First-principles data

At the DFT-r2SCAN level, NbPtZn (P-6m2) shows a lowest optical phonon at the zone centre (negative if imaginary) of 85.81 cm⁻¹, a resistivity from phonons at 300 K (in the basal plane) of 29.12 μΩ cm, a resistivity from phonons at 300 K (along c) of 11.06 μΩ cm, an electron-phonon coupling constant λ of 0.421 and an electrons' mean free path at 300 K of 6.508 nm.
According to DFT-r2SCAN, wurtzite boron phosphide (P63mc) (ε_biax = +2.25% in the (11-20) plane) (remark: without LO-TO splitting) has a top optical phonon of 799 cm-1. When unstrained BP (zinc blende, F-43m) is measured, the highest zone-centre phonon is 794 cm⁻¹ (300 K, Raman scattering).
At the DFT-r2SCAN level, K2NaLuF6 (I4/m) (on the lattice of Rb2NaLuF6) shows a lowest optical phonon at the zone centre (negative if imaginary) of -50.60 cm⁻¹, a mean electronic relative permittivity of 1.959, a long-wavelength refractive index (mean over directions) of 1.400 and a birefringence (extraordinary less ordinary index) of 0.004.
According to DFT-r2SCAN, FInMoO4 (C2/m) (at 6 gigapascals) has a static permittivity of 7.
At the DFT-HSE06 level, CaAuAs (P-6m2) (+1.5% uniaxial strain along [1-100]) shows a density of states within about 0.2 eV of the Fermi level of 0.189 states/eV per atom, a mean Fermi velocity of 4.724 10⁵ m/s, an energy relative to the unstrained cell of 1.638 meV/atom and a uniaxial stress, positive in tension of 1.508 GPa.
According to HISS, Ga5RhSc (P4/mmm) has a volume of 17 Å³/atom.
At the WC level, MoSi2-type Ti2Pd (I4/mmm) (+1.5% biaxial strain in the (110) plane) shows a density of states within about 0.2 eV of the Fermi level of 0.674 states/eV per atom and a mean Fermi velocity of 3.913 10⁵ m/s.
At the vdW-DF-cx level, IF (iodine monofluoride) (P21/c) shows a computed band gap of 1.2 eV.
At the DFT-r2SCAN level, Ag2CuRu (I-4m2) shows a volume of 15 Å³/atom.
According to optB86b-vdW, Ta3Nb5Au2 (Amm2) (at 4 GPa) has a density of states within about 0.2 eV of the Fermi level of 0.909 states/eV per atom.
According to rev-vdW-DF2, rhombohedral molybdenum disulfide (ε_biax = -0.8% in the (0001) plane) has a lattice constant a of 3.148 Å, a lattice constant c of 18.54 Å, a density of 5.011 g/cm³, a mean distance to the nearest neighbour of 2.407 Å, a shortest distance from S to its first shell of neighbours of 2.406 Å and a longest distance from S to its first shell of neighbours of 2.407 Å. When unstrained MoS2 (3-layer polytype, R3m) is measured, a = 3.17, c = 18.38 Å. When unstrained MoS2 (3R, R3m) is measured, the density is 5.0098 g/cm³ (single crystal).
At the r2SCAN+rVV10 level, D019 GeMn3 (under biaxial strain of +2.4% in the (11-20) plane, other dimensions fixed) shows a net moment of 2.7 μB/atom. When unstrained GeMn3 (D0_22, I4/mmm) is measured, the saturation moment per atom is 0.23 μB (298 K, composition Mn3.4Ge).